At the PET-OMat-S (machine-learned potential) level, TiV₃Co₄Si₄ [Pm] (+0.8% uniaxial strain along [100]) shows a V/N of 12.3 Å³/atom.
At the PBEsol level, RuCu [P-6m2] shows a V/N of 12.7 Å³/atom.
According to PBE, HfMoSe₄ [P2/m] (on the lattice of HfVSe4) has a net magnetic moment μ of 0.06 μB per atom.
At the GFN1-xTB (tight binding) level, titanium disulfide (TiS₂) [P3̄m1] (+1.5% biaxial strain in the (0001) plane) (remark: doubtful: it relaxed to a cell whose proportions differ from the given one's by over 8%) shows a V/N of 17.7 Å³/atom. Experimentally, unstrained TiS2 (P-3m1) has a volume of 19.14 Å³/atom (diffraction).